half-Heusler NiMnSb, pressurized to 5 GPa by DFT-PBE -> volume per atom 17 A^3/atom; vs observed: NiMnSb (F-43m) at ambient pressure: volume = 17.29 Å³/atom (diffraction)
SnGe (space group I-4m2) by LAK -> volume per atom 25 A^3/atom
tetragonal CuInO<sub>2</sub> (space group P4mm) by PBE+D3(BJ) -> volume per atom 12 A^3/atom; vs observed: CuInO2 (R-3m): volume = 13.60 Å³/atom (diffraction)
cubic Zn<sub>3</sub>S<sub>4</sub> (space group Fd-3m) by PET-OMat-S (machine-learned potential) -> volume per atom 19 A^3/atom